{"formula": "InGaSe3", "sg": "Cc", "case": "(010) surface, 6.0 Å film", "xc": "HSE06", "mean distance to the nearest neighbour [Å]": 2.415, "distance between the film's outermost nuclei [Å]": 4.905, "shortest distance between two atoms [Å]": 2.364}
{"formula": "Cu2BiO4", "sg": "C2/c", "case": "Pb substituting for Bi, 1 in 4", "xc": "PBEsol", "remark": "doubtful: it relaxed to a cell whose proportions differ from the given one's by over 8%", "substitution energy [eV]": 0.80}
{"formula": "Al4As4CdSe", "sg": "R3m, rhombohedral", "case": "S dopant on an As site (site 1 of 4), 1/16 substitution", "xc": "PBEsol", "substitution energy [eV]": 0.06}
{"formula": "AuBa2Sr6", "sg": "Fm-3m, cubic", "xc": "r²SCAN+SOC", "formation energy [eV per atom]": -0.21}
{"formula": "ClIPb", "sg": "P3m1, trigonal", "case": "2D sheet, 4L", "xc": "vdW-DF-cx", "remark": "doubtful", "electron affinity [eV]": 3.55}
{"formula": "Ag2SiS3", "sg": "P21/c", "xc": "r2SCAN", "lattice constant a [Å]": 6.641, "lattice constant b [Å]": 6.656, "lattice constant c [Å]": 13.23, "β of the conventional cell [°]": 118.1}
{"formula": "In4Pd5Zr", "sg": "P4/mmm, tetragonal", "xc": "PBEsol", "lattice constant a [Å]": 3.331, "lattice constant c [Å]": 15.75, "density [g/cm³]": 10.29, "mean distance to the nearest neighbour [Å]": 2.816, "shortest distance between two atoms [Å]": 2.790}
{"formula": "TaMoB", "sg": "Cmcm", "case": "(001) surface, 6.3 Å film", "xc": "rev-vdW-DF2", "remark": "doubtful: it includes the strain energy of another functional's geometry", "surface energy [J/m²]": 3.75}
{"formula": "Au8Cu", "sg": "I4/mmm, tetragonal", "case": "neutral Cu-on-Au antisite defect (next to 10 Au and 2 Cu), cell size N_atoms = 27", "xc": "HSE06", "density of states within about 0.4 eV of the Fermi level [states/eV per atom]": 0.236}
{"formula": "MoB-type tungsten monoboride (100)", "case": "film 6.2 angstroms in thickness", "experiment": "bulk WB (I41/amd): band gap 0 eV (a metal, no gap)", "xc": "HSEsol", "calculated band gap [eV]": 0.00}
{"formula": "Al4GeSnTe2", "sg": "I-4, tetragonal", "xc": "r2SCAN", "density [g/cm³]": 4.041, "mean distance to the nearest neighbour [Å]": 2.557, "lattice constant a [Å]": 6.098, "lattice constant c [Å]": 12.25, "mean distance from Ge to its 4 nearest neighbours [Å]": 2.463, "mean distance from Sn to its 4 nearest neighbours [Å]": 2.623}
{"formula": "SrS3 (strontium trisulfide)", "sg": "Aea2, orthorhombic", "case": "(100) facet, film 13.5 angstroms in thickness", "xc": "HSE06", "calculated band gap [eV]": 2.19}
{"formula": "CoPdTi2 (110)", "sg": "P4/mmm, tetragonal", "case": "film 4.0 angstroms in thickness", "xc": "r2SCAN", "remark": "doubtful", "mean distance to the nearest neighbour [Å]": 2.455, "distance between the film's outermost nuclei [Å]": 2.067, "shortest distance between two atoms [Å]": 2.370}
{"formula": "bixbyite indium oxide", "case": "Re dopant on an In site (site 1 of 2), 1/16 substitution", "xc": "r2SCAN", "lattice constant a [Å]": 10.19, "mean distance from the doped site to its 6 nearest neighbours [Å]": 2.054, "change in volume per atom [%]": 0.196}
{"formula": "AgSn5", "sg": "Fmmm, orthorhombic", "xc": "BEEF-vdW", "density of states within about 0.4 eV of the Fermi level [states/eV per atom]": 0.454}
{"formula": "GaRhV2", "sg": "I4/mmm, tetragonal", "case": "Zn dopant on a Ga site, 1/8 substitution", "xc": "PET-OMAD-S (machine-learned potential)", "substitution energy [eV]": 0.79}